C7H5I2O2Re (C2/m): theory against experiment

Volume. Calculations give 15.21 Å³/atom with r2SCAN+rVV10. Measurements give 15.91 Å³/atom (293 K, diffraction).